Computed values

Within r2SCAN, Ca6Pd5Sn in Immm is found to have a volume of 23 Å³ per atom.
Within r2SCAN, Ni3Pt2Au in P4/mmm is found to have a volume of 13 Å³ per atom.
Within r2SCAN, Nb3V2W4 in P-3m1 is found to have a volume of 16 Å³ per atom.
potassium scandium zirconium telluride (K$_{3}$Sc$_{3}$ZrTe$_{8}$) in R$\bar{3}$m was studied in r2SCAN+rVV10, where its volume equals 33 Å³ per atom.
Within r2SCAN, Cu$_{3}$SeS$_{2}$ in Cmcm is found to have a volume of 18 Å³ per atom.
La4NSe2S in P2/m was studied in r2SCAN+rVV10, where its volume equals 25 Å³ per atom.
barium neptunium titanium oxide (Ba$_{2}$NpTiO$_{6}$) in Fm$\bar{3}$m was studied in r2SCAN+U, where its volume equals 15 Å³ per atom.
intermetallic CaCu$_{2}$GaAl in P4/nmm was studied in r2SCAN, where its volume equals 18 Å³ per atom.
Within r2SCAN, La2Pd4Ga3Al in P-4m2 is found to have a volume of 20 Å³ per atom.
Within r2SCAN, intermetallic Sr$_{2}$Pt$_{4}$ZnAl$_{3}$ in P$\bar{4}$m2 is found to have a volume of 20 Å³ per atom.
Within r2SCAN+U, rubidium lead nickel fluoride (Rb$_{3}$PbNi$_{2}$F$_{9}$) in P$\bar{3}$m1 is found to have a volume of 16 Å³ per atom.
Within r2SCAN+rVV10, Ru3(CO)6Cl6·8H2O in P-1 is found to have a volume of 12 Å³ per atom. Experiment gives it a volume of 13.11 Å³/atom (diffraction).
Within r2SCAN, intermetallic Sr$_{3}$Ca$_{6}$Mg in P2$_{1}$/m is found to have a volume of 45 Å³ per atom.
intermetallic MgPd$_{5}$Cu$_{2}$ in I4/mmm was studied in r2SCAN, where its volume equals 14 Å³ per atom.
S$_{2}$I$_{2}$O$_{11}$ in Pna2$_{1}$ was studied in r2SCAN+rVV10, where its volume equals 14 Å³ per atom.
Sc$_{5}$SbSe$_{4}$ in Immm was studied in r2SCAN, where its volume equals 21 Å³ per atom.
calcium palladium indium antimonide (Ca$_{2}$Pd$_{4}$InSb$_{3}$) in P$\bar{4}$m2 was studied in r2SCAN, where its volume equals 22 Å³ per atom.
Li$_{2}$RhPtCd$_{2}$In$_{2}$ in P$\bar{4}$m2 was studied in r2SCAN, where its volume equals 17 Å³ per atom.
Mn$_{3}$O$_{2}$F$_{4}$ in P2$_{1}$/c was studied in r2SCAN+U, where its volume equals 12 Å³ per atom.
thallium lead bismuth selenide (Tl$_{3}$Pb$_{2}$BiSe$_{6}$) in C2/m was studied in r2SCAN+rVV10, where its volume equals 28 Å³ per atom.
Within r2SCAN, La2Rh3IrAs4 in P-4m2 is found to have a volume of 19 Å³ per atom.
Within r2SCAN+rVV10, CsKUS3 in C2/c is found to have a volume of 34 Å³ per atom.
Within r2SCAN, intermetallic CaEuPb$_{2}$ in P4/mmm is found to have a volume of 30 Å³ per atom.
yttrium cobalt telluride (Y$_{2}$Co$_{2}$Te) in P6$_{3}$/mmc was studied in r2SCAN, where its volume equals 22 Å³ per atom.